| Compound | Space group | experiment | Method | Result |
|---|---|---|---|---|
| InSn₂IBr₄ | No. 140 | - | r2SCAN+rVV10 | atomic volume 32.7 A^3/atom |
| CsCu3S2 | P-3m1 | - | r2SCAN, of the electrons alone, at long wavelengths | double refraction 0.510; refractive index 2.238 |
| Al₂Hf₅N₃ | No. 166 | - | DFT-r2SCAN | enthalpy of formation -1.31 eV atom⁻¹ |
| La₂RhAs | No. 166 | - | r2SCAN+rVV10 | enthalpy of formation -1.12 eV atom⁻¹ |
| Sc₂RhO₂ | No. 139 | - | DFT-PBEsol | atomic volume 13.9 A^3/atom |
| Nb₂BS MAX phase | - | - | r2SCAN+rVV10 | atomic volume 14.1 A^3/atom |
| PbZn₁₉Sn₂S₁₉ | No. 156 | - | DFT-r2SCAN | atomic volume 20.5 A^3/atom |
| hexagonal MnNiGa | P63/mmc | - | phonons alone in PBEsol, with the spins held in order, at 300 K | electron-phonon resistivity ρe-ph at T = 300 K 11.16 μΩ·cm; mean free path of conduction electrons at 300 K limited by lattice vibrations alone 15.5 nm |
| Cu₃In₃Te₄I₄ | No. 81 | - | r2SCAN+rVV10 | atomic volume 33.2 A^3/atom |
| LiMgN | No. 129 | LiMgN (alloy, Fm-3m): band gap = 3.3 eV | DFT-HSE06 | computed direct band gap 2.15 eV |
| Na₄CaBi₂ | No. 166 | - | r2SCAN+rVV10 | computed bandgap energy 0.46 eV |
| Ba₂LaVO₆ | No. 36 | - | DFT-r2SCAN | max. k_t² 1.9 %; maximum longitudinal piezoelectric strain coefficient 3.8 pC/N; highest longitudinal piezoelectric stress constant 0.56 C/m²; max. clamped-film piezoelectric constant e31,f 0.23 C/m²; highest longitudinal piezoelectric g constant 27.4 mV m/N; maximum piezoelectric energy-harvesting FOM (e31,f)²/(ε_0ε_r) 0.5 GPa |